Computed values

formula & symmetry & case & functional & remark & result & expt. \\
\hline
niobium(IV) carbide & No. 187 & - & PBEsol & - & ⟨ρλ⟩ (orientational average) 6.970 10⁻¹⁶ Ω m²; in-plane ρ0 × λ (⊥ c) 6.539 10⁻¹⁶ Ω m²; out-of-plane (c-axis) ρλ product 8.028 10⁻¹⁶ Ω m²; ν (Hill average) 0.336; polycrystalline P-wave velocity 7.467 km s⁻¹; polycrystalline transverse sound velocity 3.709 km s⁻¹ & NbC (fcc, Fm-3m): Poisson's ratio 0.21 \\
NiPtCu2 & No. 160 & - & PBEsol & - & ⟨ρλ⟩ (orientational average) 7.283 10⁻¹⁶ Ω m²; in-plane ρ0 × λ (⊥ c) 6.444 10⁻¹⁶ Ω m²; out-of-plane (c-axis) ρλ product 9.851 10⁻¹⁶ Ω m² & - \\
LaCo2P2 & I4/mmm & on the lattice of LaCo2B2 & PBE & - & ⟨ρλ⟩ (orientational average) 10.79 10⁻¹⁶ Ω m²; in-plane ρ0 × λ (⊥ c) 10.21 10⁻¹⁶ Ω m²; out-of-plane (c-axis) ρλ product 12.16 10⁻¹⁶ Ω m² & - \\
Ru2TaPt & No. 225 & at the lattice parameters of TiTaRu2 & PBE & - & ⟨ρλ⟩ (orientational average) 7.674 10⁻¹⁶ Ω m² & - \\
AlCoCu2 & No. 156 & at the lattice parameters of Ir2CoAl & PBEsol & - & ⟨ρλ⟩ (orientational average) 11.52 10⁻¹⁶ Ω m²; in-plane ρ0 × λ (⊥ c) 11.60 10⁻¹⁶ Ω m²; out-of-plane (c-axis) ρλ product 11.37 10⁻¹⁶ Ω m² & - \\
Au4Mn & No. 87 & - & PBE & - & ⟨ρλ⟩ (orientational average) 11.55 10⁻¹⁶ Ω m²; in-plane ρ0 × λ (⊥ c) 11.22 10⁻¹⁶ Ω m²; out-of-plane (c-axis) ρλ product 12.27 10⁻¹⁶ Ω m² & - \\
Ti2CN & P4/mmm & - & PBE & - & ⟨ρλ⟩ (orientational average) 9.332 10⁻¹⁶ Ω m²; in-plane ρ0 × λ (⊥ c) 9.442 10⁻¹⁶ Ω m²; out-of-plane (c-axis) ρλ product 9.118 10⁻¹⁶ Ω m²; ν (Hill average) 0.199; polycrystalline P-wave velocity 10.18 km s⁻¹; polycrystalline transverse sound velocity 6.237 km s⁻¹ & Ti2CN (alloy, Fm-3m): Poisson's ratio 0.17 (sound velocity) \\
NiCoMo & No. 156 & - & PBEsol & - & ⟨ρλ⟩ (orientational average) 6.826 10⁻¹⁶ Ω m²; in-plane ρ0 × λ (⊥ c) 5.391 10⁻¹⁶ Ω m²; out-of-plane (c-axis) ρλ product 14.60 10⁻¹⁶ Ω m² & - \\
Cr2VN3 & No. 155 & at the lattice parameters of VW2N3 & PBE & - & ⟨ρλ⟩ (orientational average) 18.44 10⁻¹⁶ Ω m²; in-plane ρ0 × λ (⊥ c) 18.98 10⁻¹⁶ Ω m²; out-of-plane (c-axis) ρλ product 17.46 10⁻¹⁶ Ω m² & - \\
NiAs-type manganese antimonide & - & - & PBE & not the ground state & ⟨ρλ⟩ (orientational average) 10.31 10⁻¹⁶ Ω m²; in-plane ρ0 × λ (⊥ c) 10.10 10⁻¹⁶ Ω m²; out-of-plane (c-axis) ρλ product 10.78 10⁻¹⁶ Ω m² & - \\
Al4Co & No. 166 & - & PBE & - & ⟨ρλ⟩ (orientational average) 8.410 10⁻¹⁶ Ω m²; in-plane ρ0 × λ (⊥ c) 9.134 10⁻¹⁶ Ω m²; out-of-plane (c-axis) ρλ product 7.260 10⁻¹⁶ Ω m² & - \\